DFT results

HSEsol predicts that RuIrNi2Al4 [Pmm2] has a calculated E_gap of 0.00 eV.
DD-r2SCANH predicts that beta-BeO has a calculated E_gap of 11.30 eV. In the lab, BeO (wurtzite, P63mc) shows a band gap of 10.6 eV.
DD-RSH-CAM gives GeF4 [I-43m] (P = 2 GPa) a calculated E_gap of 13.26 eV.
SCAN0 predicts that AlGaInAs3 [P3m1] (under uniaxial strain of +3% in the [0001] direction) has a calculated E_gap of 1.60 eV.
GLLB-SC gives ScAl3N4 [Amm2] (at 20 GPa) a calculated E_gap of 5.32 eV.
HSE06 predicts that Bi2Mg2Ca [P-3m1] (ε_biax = +1.5% in the (0001) plane, all other strains zero) has a calculated E_gap of 0.86 eV.
HSE06 predicts that MoTiN [Pmn21] has a calculated E_gap of 0.00 eV.
PBEsol gives HgZnS2 [P3m1] (using the ZnHgSe2 cell parameters) (remark: doubtful: the gap is so narrow that the bands may be crossed or inverted) a calculated E_gap of 0.05 eV.
r2SCAN+D4 gives SrZnO2 [R-3m] (+2% biaxial strain in the (10-10) plane, other dimensions held) a calculated E_gap of 2.72 eV. Experimentally, SrZnO2 (Pnma) has a band gap of 3.95 eV (nanostructure, optical absorption edge).
HSE06 predicts that BiLaRb2S4 [P2/m] (P = 4 GPa) has a calculated E_gap of 2.71 eV.
DD-RSH-CAM gives Y2CN2O2 [P63/mmc] a calculated E_gap of 6.29 eV.
HSE06 gives KGaS2 [I4/mcm] a calculated E_gap of 4.03 eV.
BLYP gives Fe2LaSi2 [I4/mmm] a calculated E_gap of 0.00 eV.
r2SCAN gives NiAl2Si [P63/mmc] a calculated E_gap of 0.00 eV.
r2SCAN predicts that FeMn2Nb3 [P4/mmm] has a calculated E_gap of 0.00 eV.
HISS gives Al2PtNb [P4/mmm] (under uniaxial strain of +1.5% in the [001] direction) a calculated E_gap of 0.00 eV.
HSE06 gives B4P3Sb [P3m1] (+0.5% uniaxial strain along [1-100]) a calculated E_gap of 0.64 eV.
LAK predicts that cassiterite (SnO2) (+1.6% [110] uniaxial strain, lateral dimensions fixed) has a calculated E_gap of 1.76 eV. As measured, unstrained SnO2 (tetragonal, P42/mnm) has a band gap of 3.6 eV.
MS-PBEl gives AlGa2AsSb2 [P3m1] (using the Ga2AlPSb2 cell parameters) a calculated E_gap of 0.00 eV.
DD-r2SCANH predicts that BiCaO2I [Cmcm] has a calculated E_gap of 4.58 eV.
HSE06 predicts that Zr3N [R-3c] has a calculated E_gap of 0.00 eV.
LDA (VWN) gives Cu3Rh2 [R-3m] (using the Au2Cu3 cell parameters) a calculated E_gap of 0.00 eV.
r2SCAN+SOC gives Pb2Y [Cmcm] (+1.5% (100) biaxial strain) a calculated E_gap of 0.00 eV.
TASK gives SnZrSr2O6 [C2/m] a calculated E_gap of 5.40 eV.
HSEsol predicts that La2In [Cmcm] has a calculated E_gap of 0.00 eV.
HSE06 predicts that Pb2SiGe3 [Imm2] has a calculated E_gap of 0.00 eV.
PBEsol gives Li2Ga2Se3Te [C2] (-2% biaxial strain in the (010) plane) a calculated E_gap of 1.96 eV.
HSE06 predicts that Ge3N4 [P31c] (+1.2% uniaxial strain along [11-20]) has a calculated E_gap of 3.70 eV.
HSE06 predicts that rock-salt SrO (under uniaxial strain of +0.5% in the [110] direction) has a calculated E_gap of 4.76 eV. In the lab, unstrained SrO (Fm-3m) shows a band gap of 5.8 eV.
HSE06 predicts that InGaAl2P4 [P-4m2] has a calculated E_gap of 2.25 eV.
HSE06 gives AgPdSrBa [Amm2] (-1% (001) biaxial strain) a calculated E_gap of 0.00 eV.
HSE06 predicts that Ba4Zn2SbAsBi2 [Cm] has a calculated E_gap of 0.50 eV.